Within MACE-MPA-0 (machine-learned potential), monoclinic CdAs$_4$ (space group P2$_1$/c) is found to have a volume of 25 Å³ per atom.
Within DFT-PBEsol, monoclinic Co$_8$Ni$_2$Pt (space group C2/m) is found to have a volume of 11 Å³ per atom.
rhombohedral Ti$_4$Bi$_3$Sb (space group R3) was studied in PET-MAD-S 1.6 (machine-learned potential), where its volume equals 21 Å³ per atom.
Within AM05, Rb2O (space group R-3m) is found to have a volume of 33 Å³ per atom. When Rb2O (Fm-3m) is measured, the volume is 25.52 Å³/atom (diffraction).
monoclinic Ag$_4$Cu (space group C2/c) was studied in DFT (r2SCAN), where its volume equals 16 Å³ per atom.
MnCo3Ni3 (space group P63/m) was studied in DFT (r2SCAN), where its volume equals 11 Å³ per atom.
tetragonal LiAg$_4$Zn$_4$ (space group I4/mmm) was studied in DFT (r2SCAN), where its volume equals 15 Å³ per atom.
monoclinic dibarium silicate (Ba$_2$SiO$_4$) (space group P2$_1$/m) was studied in DFT (r2SCAN), where its volume equals 18 Å³ per atom. Measurements on Ba2SiO4 (Pnma) find a volume of 15.84 Å³/atom (diffraction).
monoclinic Ti$_4$Nb$_2$Ni$_9$ (space group Cm) was studied in DFT (r2SCAN), where its volume equals 13 Å³ per atom.
Within SevenNet-0 (machine-learned potential), Sr4Zn4BiAs3F4 (space group I4mm) is found to have a volume of 21 Å³ per atom.
Within rev-vdW-DF2, rhombohedral Cu$_2$TeCl$_6$ (space group R-3) is found to have a volume of 24 Å³ per atom.
Within BEEF-vdW, rhombohedral Zn$_3$In$_2$Se$_6$ (space group R3) is found to have a volume of 27 Å³ per atom.
Within hybrid DFT (HSE06), CaY2AlO (space group P4/mmm) is found to have a volume of 21 Å³ per atom.
MgZnPt6 (space group Fm-3m) was studied in DFT (r2SCAN), where its volume equals 15 Å³ per atom.
Within DFT-PBEsol, Hf3P (space group I-4) is found to have a volume of 18 Å³ per atom.
Within DFT-PBEsol, orthorhombic V$_3$AsN (space group Cmcm) is found to have a volume of 12 Å³ per atom.